GW (G₀W₀@PBE) gives tetragonal PbAl2ZrO6 in P4/mmm, no. 123 a calculated smallest direct gap of 3.937 eV. DFT-LDA predicts that monoclinic ordered VTa0.5Nb0.5O4 in C2/m, no. 12 (-1.5% isotropic strain within the (100) plane) has a volume of 10.4 Å³/atom. SCAN predicts that monoclinic Ga4Al2P3N3 in Pm, no. 6 (remark: doubtful: it includes the strain energy of another functional's geometry) has an energy of formation of -0.53 eV/atom. optB88-vdW predicts that hexagonal Ba3SrTa2O9 in P6_3/mmc, no. 194 (-2.4% isotropic strain within the (10-10) plane) has a mean electron mass of 1.14 m_e. r2SCAN+rVV10 gives trigonal EuSiN2 in P3m1, no. 156 a net moment of 1.74 μB/atom. WC gives tetragonal ordered In0.5Ga0.5Te in I4/mcm, no. 140 a calculated band gap of 0.00 eV. GGA-PBEsol predicts that NaTlSe2 in I-4m2 has a density of states within about 0.2 eV of the Fermi level of 0.342 states/eV per atom. GGA-PBE predicts that cubic LiAg2Ga in Fm-3m, no. 225 has a density of states within about 0.2 eV of the Fermi level of 0.281 states/eV per atom and a mean Fermi velocity of 11.79 10⁵ m/s. PW91 gives tetragonal MnCoPd3Ni3 in P-4m2, no. 115 (+3% isotropic strain within the (100) plane) a density of states within about 0.2 eV of the Fermi level of 1.048 states/eV per atom, a spin polarisation near the Fermi level of -62.03 % and a largest spin moment on one atom of 3.535 μB. LAK gives rhombohedral Sb2B3N5 in R3m, no. 160 (-2% [0001] uniaxial strain) a density of states within about 0.2 eV of the Fermi level of 0.233 states/eV per atom. GGA-PBE gives orthorhombic MnAl2Te4 in Fmm2, no. 42 (-1.6% isotropic strain within the (001) plane) (remark: doubtful) a hole mass (harmonic mean over directions) of 0.349 m_e. GGA-PBEsol gives trigonal ordered Sn0.5Ge0.5TiO4 in P3, no. 143 a volume of 22.9 Å³/atom. PBE+D3(BJ) predicts that monoclinic ordered WS1.25Se0.75 in Cm, no. 8 (+2% isotropic strain within the (100) plane) has a lattice constant a of 25.24 Å, a lattice constant b of 3.264 Å, a lattice constant c of 5.651 Å, a density of 8.289 g/cm³, a mean distance to the nearest neighbour of 2.452 Å and a shortest distance from W to its first shell of neighbours of 2.419 Å. MS2 gives orthorhombic ordered Si0.5Ge0.5O2 in Cmmm, no. 65 a calculated band gap of 3.10 eV. Stillinger-Weber (force field) predicts that Hg4TeSe2S in P-42m (on the lattice of Cd4TeSe2S) has a shear modulus (Hill average) of 18.43 GPa, a Young's modulus (Hill average) of 49.62 GPa, an elastic constant C11 of 72.05 GPa, an elastic constant C12 of 44.53 GPa, an elastic constant C13 of 44.57 GPa and an elastic constant C33 of 72.18 GPa. r²SCAN predicts that In2PAs in P-4m2 (+2% biaxial strain in the (001) plane) has a calculated band gap of 0.54 eV. DFT-LDA predicts that orthorhombic TiVGe2Si2 in F222, no. 22 ([001]–[100] shear strain: +2.25%) has a calculated band gap of 0.00 eV. TPSS predicts that AgVP2 in R-3m (remark: doubtful) has a density of states within about 0.2 eV of the Fermi level of 0.325 states/eV per atom. GGA-PBE predicts that C15 ScAl2 (remark: doubtful) has a density of states within about 0.2 eV of the Fermi level of 0.601 states/eV per atom. r2SCAN+D3(BJ) gives tetragonal ordered Cd0.5Zn0.5Se in P-4m2, no. 115 an energy of formation of -0.77 eV/atom. GGA-PBE gives hexagonal LaPt5 in P6/mmm, no. 191 (+1.6% [1-100] uniaxial strain) (remark: doubtful) a density of states within about 0.2 eV of the Fermi level of 0.741 states/eV per atom. GGA-PBE gives monoclinic ordered Zn0.5Cd0.5O in Cm, no. 8 (remark: doubtful: the gap is so narrow that the bands may be crossed or inverted) a calculated band gap of 0.09 eV. GFN1-xTB (tight binding) predicts that orthorhombic PbSi3CGe3 in Pmm2, no. 25 (remark: without LO-TO splitting) has a top optical phonon of 731 cm-1. GGA-PBE predicts that Hf4TiC2N3 in R3m (remark: doubtful: it includes the strain energy of another functional's geometry) has an energy of formation of -1.57 eV/atom. DFT-LDA gives hexagonal MoSSe in P-6m2, no. 187 a calculated band gap of 0.64 eV. Experimentally, MoSSe (P3m1) has a band gap of 1.96 eV (film, 1 layer, 13 K, scanning tunnelling spectroscopy). GGA-PBEsol gives orthorhombic Ir2PtNiSi4 in Amm2, no. 38 (ε_biax = -3.6% in the (010) plane, all other strains zero) a mean distance to the nearest neighbour of 2.330 Å, a shortest distance from Ir to its first shell of neighbours of 2.385 Å and a longest distance from Ir to its first shell of neighbours of 2.467 Å. DFT-LDA predicts that orthorhombic Cr3B4 in Immm, no. 71 (+2% isotropic strain within the (001) plane) has a volume of 7.8 Å³/atom. Experimentally, unstrained Cr3B4 (Immm) has a volume of 8.20 Å³/atom (diffraction). GGA-PBE gives CuPt-ordered GaAs0.5Sb0.5 in R3m, no. 160 (-2% [1-100] uniaxial strain) a calculated band gap of 0.00 eV. In the lab, unstrained GaAs0.5Sb0.5 (alloy, F-43m) shows a band gap of 0.81 eV. WC predicts that cubic TlF in Fm-3m, no. 225 has a calculated band gap of 1.77 eV. GGA-PBEsol predicts that orthorhombic Ca3La3Sn2 in Pmmm, no. 47 (-1.5% isotropic strain within the (001) plane) has a longest distance from La to its first shell of neighbours of 3.586 Å and a strain normal to the (001) plane of 0.967 %. GW (G₀W₀@PBEsol) predicts that rhombohedral ordered Ga0.5Al0.5Sb0.5As0.5 in R3m, no. 160 has a calculated smallest direct gap of 1.075 eV. SevenNet-l3i5 (machine-learned potential) gives B2 IrAl in Pm-3m a volume of 13.7 Å³/atom.